{"compound": "tetragonal CoMn2Pt", "space_group": "P4/mmm", "method": "DFT-PBEsol", "formation energy per atom [eV per atom]": -0.07}
{"compound": "triclinic CuO6TaV", "space_group": "P-1", "system": "P-1-ordered, unlike-pair fraction 33%", "method": "DFT-r2SCAN", "remark": "not the ground state", "volumetric mass density [g cm⁻³]": 6.165, "mean nearest-neighbour distance [Å]": 1.802, "a-axis length [Å]": 5.188, "cell length b [Å]": 6.538, "lattice constant c [Å]": 7.126}
{"compound": "ZrSe3", "system": "sheet, +1.2% biaxial strain in its plane", "method": "DFT-PBEsol", "ionization potential (IP) [eV]": 5.33}
{"compound": "orthorhombic HfTe5", "space_group": "Cmcm", "system": "uniaxial strain ∥ [001]: +3%, transverse dimensions constant", "method": "rev-vdW-DF2", "remark": "doubtful", "strain energy [meV atom⁻¹]": 6.106}
{"compound": "orthorhombic CsGaHg2Te4", "space_group": "I222", "method": "DFT-HSE06", "calculated smallest valence-to-conduction band gap at the same k-point [eV]": 2.042, "directional harmonic mean hole mass ⟨1/m_h*⟩⁻¹ [m_0]": 0.942}
{"compound": "Co2PtSiGe", "space_group": "Amm2", "method": "PBEsol+DMFT", "highest long-lived on-site d-electron moment in the paramagnetic (PM) phase [μB]": 0.446, "largest instantaneous d-electron local moment [μB]": 1.454, "QP mass enhancement": 1.754}
{"compound": "tetragonal Pt4Si", "space_group": "P4/nmm", "method": "DFT-PBEsol", "formation energy per atom [eV per atom]": -0.45}
{"compound": "LaPt2Zn2", "space_group": "P4/mmm", "method": "DFT-r2SCAN", "density of states N(E) averaged over approximately E_F ± 0.2 eV [states/eV per atom]": 0.458}
{"compound": "rhombohedral GaS3Sb", "space_group": "R3m", "method": "r²SCAN+rVV10", "directional harmonic mean hole mass ⟨1/m_h*⟩⁻¹ [m_0]": 0.667}
{"compound": "orthorhombic MoTaV4", "space_group": "Cmmm", "method": "DFT-HSE06", "calculated E_g [eV]": 0.00}
{"compound": "tetragonal GeO2Pt", "space_group": "P4/nmm", "method": "SCAN", "density of states N(E) averaged over approximately E_F ± 0.2 eV [states/eV per atom]": 0.582}
{"compound": "orthorhombic CdPbSe4Sn2", "space_group": "Cmmm", "method": "DFT-r2SCAN", "volumetric mass density [g cm⁻³]": 6.796, "mean nearest-neighbour distance [Å]": 2.941}
{"compound": "orthorhombic FeNiSe2", "space_group": "Pnnm", "method": "MACE-MPA-0 (machine-learned potential)", "remark": "without LO-TO splitting", "highest Γ-point phonon frequency [cm⁻¹]": 181}
{"compound": "tetragonal Ag2CrPt9", "space_group": "P4/mmm", "system": "ferromagnetic order", "method": "DFT-HSE06", "calculated E_g [eV]": 0.00}
{"compound": "Sb2Al3PAs4", "space_group": "Imm2", "method": "DFT-r2SCAN", "volume [Å3/atom]": 26.3}
{"compound": "cubic Al6Ba4O12Se", "space_group": "I-43m", "method": "MACE-MPA-0 (machine-learned potential)", "G_Hill [GPa]": 36.68, "Hill Young's modulus E_H [GPa]": 93.87, "elastic stiffness coefficient c11 [GPa]": 107.0, "elastic stiffness coefficient c12 [GPa]": 52.85, "elastic stiffness coefficient c44 [GPa]": 44.93, "Poisson's ratio (Hill)": 0.279}
{"compound": "Ga2Al4Sb3As3", "space_group": "P3m1", "method": "DFT (LDA)", "calculated E_g [eV]": 0.32}
{"compound": "Ca2CdZnSe4", "space_group": "Fmm2", "method": "DFT-HSE06", "calculated E_g [eV]": 2.56}
{"compound": "cubic Cu7Pb", "space_group": "Fm-3m", "method": "GFN1-xTB (tight binding)", "remark": "without LO-TO splitting", "highest Γ-point phonon frequency [cm⁻¹]": 174}
{"compound": "monoclinic Mo2V7", "space_group": "C2/m", "system": "2 GPa", "method": "DFT-r2SCAN", "a-axis length [Å]": 9.484, "cell length b [Å]": 3.019, "lattice constant c [Å]": 9.044, "volumetric mass density [g cm⁻³]": 7.402, "mean nearest-neighbour distance [Å]": 2.583, "minimum first-shell coordination distance d_min of V [Å]": 2.570}
{"compound": "rhombohedral AgGa4Zn5", "space_group": "R-3m", "method": "DFT-r2SCAN", "density of states N(E) averaged over approximately E_F ± 0.2 eV [states/eV per atom]": 0.268}
{"compound": "tetragonal Ga2GeIr4SiSr4", "space_group": "I4mm", "system": "ε_[100] = -1.2%, uniaxial", "method": "PET-OMAD-S (machine-learned potential)", "volume [Å3/atom]": 22.6}
{"compound": "hexagonal IrRbS2", "space_group": "P63/mmc", "method": "DFT-PBEsol", "elastic stiffness coefficient c13 [GPa]": 43.29, "elastic stiffness coefficient c33 [GPa]": 91.88, "elastic stiffness coefficient c44 [GPa]": 36.06, "Poisson's ratio (Hill)": 0.266, "v_L (polycrystal) [km/s]": 4.391, "transverse acoustic velocity v_T in polycrystalline form [km/s]": 2.480}
{"compound": "AgZnTe2", "space_group": "I-42d", "system": "-1.5% uniaxial strain along [110]", "method": "DFT-r2SCAN", "calculated E_g [eV]": 0.00}
{"compound": "C8H4N2Se2", "space_group": "P21/c", "method": "rVV10", "lowest zone-centre optic mode frequency (negative when imaginary) [cm⁻¹]": 33.90}
{"compound": "orthorhombic LiMoOP", "space_group": "Pmma", "system": "cell parameters taken from LiMnPO", "method": "DFT-PBEsol", "density of states N(E) averaged over approximately E_F ± 0.4 eV [states/eV per atom]": 0.584}
{"compound": "cubic O2Si", "space_group": "Ia-3d", "system": "+1.5% biaxial strain in (111), no Poisson relaxation", "method": "DFT-r2SCAN", "remark": "without LO-TO splitting", "highest Γ-point phonon frequency [cm⁻¹]": 1195, "lab value": "unstrained O2Si (P42/mnm): highest zone-centre phonon = 966.2 cm⁻¹ (Raman)"}
{"compound": "PbCdS2", "space_group": "P3m1", "method": "GLLB-SC", "remark": "doubtful", "directional harmonic mean hole mass ⟨1/m_h*⟩⁻¹ [m_0]": 0.787}
{"compound": "Ba5SrTi4O14", "space_group": "Amm2", "system": "+0.5% uniaxial strain along [001]", "method": "DFT-HSE06", "calculated E_g [eV]": 3.38}
{"compound": "tetragonal Pt6ScZn", "space_group": "P4/mmm", "method": "WC", "density of states N(E) averaged over approximately E_F ± 0.2 eV [states/eV per atom]": 0.750}
{"compound": "orthorhombic As2TaW", "space_group": "Imm2", "method": "BEEF-vdW", "density of states N(E) averaged over approximately E_F ± 0.2 eV [states/eV per atom]": 0.457}
{"compound": "trigonal NiS2", "space_group": "P-3m1", "method": "PBEsol+DMFT", "highest long-lived on-site d-electron moment in the paramagnetic (PM) phase [μB]": 0.068, "largest instantaneous d-electron local moment [μB]": 1.034, "QP mass enhancement": 1.103}